First-principles data

r²SCAN run on In4AlAsSb4 (Cm), Mg substituting for In (site 1 of 4), 1 in 12 finished: lattice constant a = 7.791 Å, lattice constant b = 4.500 Å, lattice constant c = 18.73 Å, mean distance from the doped site to its 4 nearest neighbours = 2.771 Å, change in volume per atom = -0.684 %
GGA-PBE run on Sr (Im-3m, cubic) finished: lattice constant a = 4.756 Å, density = 2.704 g/cm³, mean distance to the nearest neighbour = 4.119 Å, mean distance from Sr to its 8 nearest neighbours = 4.119 Å; vs experiment: a = 4.84 Å (γ, bcc), density 2.52 g/cm³ (γ, bcc, high-temperature phase, actual measurement temperature unclear)
r²SCAN run on VZn3 (Pm-3m), Ga substituting for Zn, 1 in 24 finished: lattice constant a = 3.782 Å, mean distance from the doped site to its 12 nearest neighbours = 2.682 Å, change in volume per atom = 0.090 %
r²SCAN run on matlockite-type SrFCl (P4/nmm, tetragonal) finished: lattice constant a = 4.127 Å, lattice constant c = 6.981 Å; vs experiment: a = 4.126, c = 6.958 Å (diffraction)
GGA-PBEsol run on HfZrCN (R3m, rhombohedral) finished: lattice constant a = 3.242 Å, lattice constant c = 15.90 Å, density = 10.18 g/cm³, mean distance to the nearest neighbour = 2.283 Å, shortest distance between two atoms = 2.273 Å
PBE+D3(BJ) run on trigonal Se, substitutional Sb impurity, dopant: Sb, 1.85% finished: lattice constant a = 4.103 Å, lattice constant c = 5.104 Å, mean distance from the doped site to its 2 nearest neighbours = 2.646 Å, change in volume per atom = 1.415 %
GGA-PBE run on LaCrGe3 (P63/mmc, hexagonal), Ni at the Cr position, dopant: Ni, 16.7% finished: lattice constant a = 6.211 Å, lattice constant c = 5.777 Å, mean distance from the doped site to its 6 nearest neighbours = 2.493 Å, change in volume per atom = 0.266 %
GGA-PBEsol run on Ga5AlAs6 (P3m1, trigonal), Si at the Ga position (site 3 of 5), site fraction 1/15 finished: lattice constant a = 4.018 Å, lattice constant c = 19.77 Å, mean distance from the doped site to its 4 nearest neighbours = 2.398 Å, change in volume per atom = 0.146 %
GGA-PBEsol run on HfZrN2Cl2, atomically thin sheet finished: lattice constant a = 3.572 Å, height between the outermost atoms = 6.173 Å
r²SCAN run on LaScSi2O7 (C2, monoclinic), N at the O position (site 3 of 4), dopant: N, 7.14% finished: lattice constant a = 6.939 Å, lattice constant b = 8.882 Å, lattice constant c = 4.698 Å, mean distance from the doped site to its nearest neighbour = 1.704 Å, change in volume per atom = 1.423 %
r²SCAN run on GaAl5As6 (Cm, monoclinic), Ge at the As position (site 1 of 6), site fraction 1/18 finished: lattice constant a = 14.91 Å, lattice constant b = 3.997 Å, lattice constant c = 9.581 Å, mean distance from the doped site to its 4 nearest neighbours = 2.435 Å, change in volume per atom = 0.255 %
r²SCAN run on Ga2AsSb (R3m, rhombohedral), P at the Sb position (site 2 of 2), site fraction 1/8 finished: lattice constant a = 4.146 Å, lattice constant c = 40.62 Å, mean distance from the doped site to its 4 nearest neighbours = 2.407 Å, change in volume per atom = -2.287 %
r²SCAN run on Mg2SSe (R3m, rhombohedral), In at the Mg position (next to 3 S and 1 Se), site fraction 1/14 finished: lattice constant a = 4.141 Å, lattice constant c = 20.05 Å, mean distance from the doped site to its 4 nearest neighbours = 2.724 Å, change in volume per atom = 1.984 %
GGA-PBEsol run on omeiite (OsAs2) (Pnnm, orthorhombic), +0.5% biaxial strain in the (010) plane finished: lattice constant a = 5.455 Å, lattice constant b = 6.182 Å, lattice constant c = 3.025 Å; vs experiment: OsAs2 (Pnnm): a = 5.406, b = 6.175, c = 2.994 Å (298 K, diffraction, on the paper's own axes)
GGA-PBE run on Ag (C2/m, monoclinic), substitutional Pt impurity, dopant: Pt, 3.7% finished: lattice constant a = 4.139 Å, lattice constant b = 4.149 Å, lattice constant c = 2.912 Å, mean distance from the doped site to its 12 nearest neighbours = 2.910 Å, change in volume per atom = -0.669 %
GGA-PBEsol run on RuIr (R-3m), Ag substituting for Ru, 1 in 16 finished: lattice constant a = 2.687 Å, lattice constant c = 13.21 Å, mean distance from the doped site to its 12 nearest neighbours = 2.737 Å, change in volume per atom = 0.641 %